First-principles data

* CaCuB (P-6m2, no. 187): PET-OMat-S (machine-learned potential) cell volume per atom 16 Å3/atom
* K2LaBiTe4 (P2/m, no. 10): DFT (r2SCAN) (remark: doubtful: two programs disagree under PBEsol) average electron effective mass 0.30 m₀
* TcNiPdSe6 (P312, no. 149): DFT (LDA) (remark: doubtful: a missing or small moment may come from starting with too little spin, or none) net spin moment 0.0 μB/atom
* Ba2Y2AgAuSe2Te4 (Amm2, no. 38): DFT (r2SCAN) E_form -1.6 eV per atom
* TiTaRuAl3 (Amm2): MACE-MPA-0 (machine-learned potential) bulk elastic modulus 159 GPa
* Y2BiSbO8 (Cmmm, no. 65): DFT (LDA) E_form -2.5 eV per atom
* RbPbSbBr6 (P312, no. 149): DFT-PBEsol (remark: doubtful) direction-averaged hole mass mh (harmonic mean) 3.339 m₀
* ZnCN2 (R-3m, no. 166): r2SCAN+rVV10 (remark: doubtful) direction-averaged hole mass mh (harmonic mean) 0.777 m₀
* FrCs5H2F4 (C2/m): DFT (r2SCAN) frequency of the highest optical mode at Γ in the computed cell 684.5 1/cm, ΔE_mix vs. P-3m1 Fr3HF2 and P-3m1 Cs3HF2 1.522 meV/atom
* PbSc2SnO6 (R3): DFT-PBEsol E_form -2.5 eV per atom
* Si5C3 (R3m, no. 160), [0001] axis strained uniaxially by +2%: hybrid DFT (HSE06) (remark: doubtful: the cell isn't fully relaxed) calculated band gap 0.0 eV
* Cu2InGaS4 (I-4): DD-RSH-CAM calculated minimum vertical band gap 2.248 eV
* AuGa (Pnma, no. 62): hybrid DFT (HSE06) (remark: doubtful: it relaxed to a cell whose proportions differ from the given one's by over 8%) calculated band gap 0.0 eV; vs measured: band gap = 0 eV (a metal, no gap)
* MgCdZnO3 (P-3m1), -1% uniaxial strain along [0001]: DFT-PBEsol (remark: without LO-TO splitting) ω_max(Γ) 588 1/cm
* Ba3Ca3Se5S (Cm, no. 8): DFT-PBEsol bulk elastic modulus 46 GPa
* LaMn2AlGaC (P4mm, no. 99): DFT (r2SCAN) (remark: doubtful; without LO-TO splitting) ω_max(Γ) 435 1/cm